Formula	Space group	Case	Method	Calculated VBM–CBM gap [eV]	observed
CaYIr	-	slab cut parallel to the (110) plane, ~7 Å thick, outermost Ca replaced by La	N12-SX	0.00	-
ordered HfS1.6Se0.4	C2/m, no. 12	2D sheet, 2L	r2SCAN+D3(BJ)	1.33	bulk HfS1.6Se0.4 (alloy, P-3m1): band gap = 1.73 eV (300 K, optical absorption edge)
(11-20) barium tin oxide surface	R-3, no. 148	11.4 Å thick film	HSE12	4.61	bulk BaSnO3 (perovskite, Pm-3m): band gap = 3.1 eV
(100) Cs2CdGeTe4 surface	I-42m, no. 121	13.5 Å thick film	HISS+SOC	1.86	-
(110) Pt2Au surface	I4/mmm, no. 139	4.0 Å thick film	HSE06	0.00	-
ordered BiSbTe1.5Se1.5	-	2D sheet	r2SCAN+D3(BJ)	0.62	-
Sc2Zr2Fe2SiGe3	Cm	-	HSE12s	0.00	-
(010) Mg2ZrO4 surface	C2/m, no. 12	8.3 Å thick film	HSE06	3.38	-